We ran DFT (r2SCAN) on Li2Mg30Zn8O39 in P-4m2 and found that its mean atomic volume is 9.5 Å3/atom.
When the (101̄0) facet of Ba₃Pt₄Au₁₁ in P6̄2m is calculated with DFT (r2SCAN), the surface energy is 0.96 J m⁻².
When VSiO₄ in Cmcm (ion: H, by: interstitial, directions: 1) is calculated with r2SCAN+U (on a learned potential's structures, which DFT didn't relax again where its forces were small, with any size correction from that potential's own relaxations), the hydrogen interstitial migration energy along the most favorable pathway is 0.08 eV.
We ran r2SCAN+rVV10 on HfTi2O6 in C2/m and found that its bulk modulus B is 183 GPa.
When a neutral O vacancy in Ag3HgRu4O12 in C2/m is calculated with DFT (r2SCAN), the change in total cell magnetization due to one vacancy is 0.05 Bohr magnetons.
We ran r2SCANh on Sr16Ca7AlNbW7O48 in P1 and found that its mean atomic volume is 13.5 Å3/atom.
When HfAl2 in Fd-3m (pH: 7) is calculated with a Pourbaix diagram (r2SCAN, with tabulated energies of ions and oxides), the ΔG_pbx (pH 7, 1.23 V) is 8.75 eV per atom, the dissolved plus gaseous atom fraction on an O- and H-free basis (pH = 7, E = 1.23 V) is 0.00 % and the volume of oxygen-bearing solid decomposition products relative to the original volume at 1.23 V and pH 7 is 2.5.
Experiment gives AlF3 (R-3c) a density of 3.07 g/cm³ (288 to 298 K) and a cohesive energy of 2067.5 kJ/mol, or 5.3571 eV per atom (298 K, standard enthalpy of atomisation). We ran DFT (r2SCAN) on AlF₃ (aluminum fluoride) in Pm3̄m and found that its crystal density is 3.00 g/cm^3, its E_hull (compound itself excluded from the hull) is 10 meV atom⁻¹ and its cohesive energy is 5.41 eV per atom.
When ThCr2Si2-type ScCo₂Si₂ is calculated with DFT (r2SCAN), the crystal density is 5.43 g/cm^3, the E_hull (compound itself excluded from the hull) is -58 meV atom⁻¹, the cohesive energy is 5.28 eV per atom and the total density of states (TDOS) at E_F is 0.42 per eV per atom.
We ran DFT (PBEsol) on yttrium zirconate pyrochlore and found that its mean atomic volume is 12.9 Å3/atom.
When the (210) facet of ScNbSi₂ in P2₁/m is calculated with DFT (r2SCAN) (remark: on (210), C next to Sc, H to Sc and Si), the r2SCAN activation energy for CH₄ dissociation from the gas phase is 1.1 eV, the kinetic barrier to dissociation of surface-bound CH₄ with the r2SCAN meta-GGA is 1.33 eV, the CH₄ dissociation TS energy (r2SCAN) is 1.10 eV and the r2SCAN final-state (FS) energy of CH₄ split into neighbouring adsorbates is 0.93 eV.
We ran DFT (r2SCAN) on LiPtRhO4 in P2/m and found that its electronic dielectric permittivity ε_el (r2SCAN meta-GGA) is 6.40.
When Co₃Rh₁₂Ga in Im3̄m is calculated with DFT (r2SCAN), the bulk modulus B is 249 GPa.
We ran DFT (r2SCAN) on the (100) facet of CaNi₄In in F4̄3m (remark: on (100), nearest to Ni) and found that its kinetic barrier to dissociation of surface-bound NH₃ with the r2SCAN meta-GGA is 0.75 eV, its NH₃ dissociation TS energy (r2SCAN) is -0.12 eV and its r2SCAN final-state (FS) energy of NH₃ split into neighbouring adsorbates is -1.11 eV.
We ran r2SCAN+rVV10 on Tl₂WO₄ (thallium tungstate) in P2₁2₁2₁ and found that its mean atomic volume is 19.0 Å3/atom.
When RbK2SeF in Pna21 is calculated with DFT (r2SCAN), the magnetic moment is 0.00 μ_B/atom.
When Ta₃C₂ in P3̄m1 is calculated with DFT (r2SCAN), the mean atomic volume is 12.8 Å3/atom.
We ran DFT (r2SCAN) on ScCo₄B₄ in P2/c and found that its bulk modulus B is 231 GPa.
When La₃Ga₂Se₇ in P2₁ is calculated with r2SCAN+rVV10, the magnetic moment is 0.00 μ_B/atom.
When Ag₂BeSiSe₂S₂ in Pc is calculated with r2SCAN+rVV10, the calculated band gap is 2.34 eV.
We ran DFT (r2SCAN) on the (20-21) surface of LaZn3N3 in P63/mmc (remark: may be polar) and found that its surface energy is 1.08 J m⁻².
When the (102̄) facet of PdIrO₄ in P2/m is calculated with DFT (r2SCAN), the work function is 6.22 eV.
When the (110) facet of AgMoO₃ in Pm3̄m is calculated with DFT (r2SCAN) (remark: perhaps lowered by a distortion), the surface energy is 1.12 J m⁻².
When Mn₇Fe₅Ge₆ in Amm2 is calculated with DFT (r2SCAN), the modulus of elasticity in shear is 59 GPa and the E-modulus is 156 GPa.
When the (201) facet of Ni(NO₃)₂ (nickel nitrate) in Pa3̄ is calculated with r2SCAN+U+rVV10, the surface energy is 0.52 J m⁻².
When the (100) facet of CuBe₂P₂N₅ in Cmc2₁ is calculated with r2SCAN+rVV10, the surface energy is 1.07 J m⁻².
We ran DFT (r2SCAN) on Sc₂TaN₃ in Pnma and found that its formation energy from the elements is -1.89 eV per atom.
When ThSiC₂ in P2₁2₁2₁ is calculated with DFT (r2SCAN), the mean atomic volume is 14.0 Å3/atom.
When Rb₂MgI₂Cl₂ in I4/mmm is calculated with r2SCAN+rVV10, the crystal density is 3.74 g/cm^3, the E_hull (compound itself excluded from the hull) is -11 meV atom⁻¹ and the cohesive energy is 3.23 eV per atom.
When the (010) surface of MoGaAl in Cmcm is calculated with DFT (r2SCAN) (remark: on (010), next to Mo), the kinetic barrier to dissociation of surface-bound H₂ with the r2SCAN meta-GGA is 0.08 eV, the H₂ dissociation TS energy (r2SCAN) is -0.58 eV and the r2SCAN final-state (FS) energy of H₂ split into neighbouring adsorbates is -0.63 eV.
When Zr₃NiN in Cmcm is calculated with DFT (r2SCAN), the modulus of elasticity in shear is 85 GPa and the E-modulus is 217 GPa.
When CaPb₂MgTe₂O₁₂ in P3̄ is calculated with r2SCAN+rVV10, the mean atomic volume is 12.8 Å3/atom.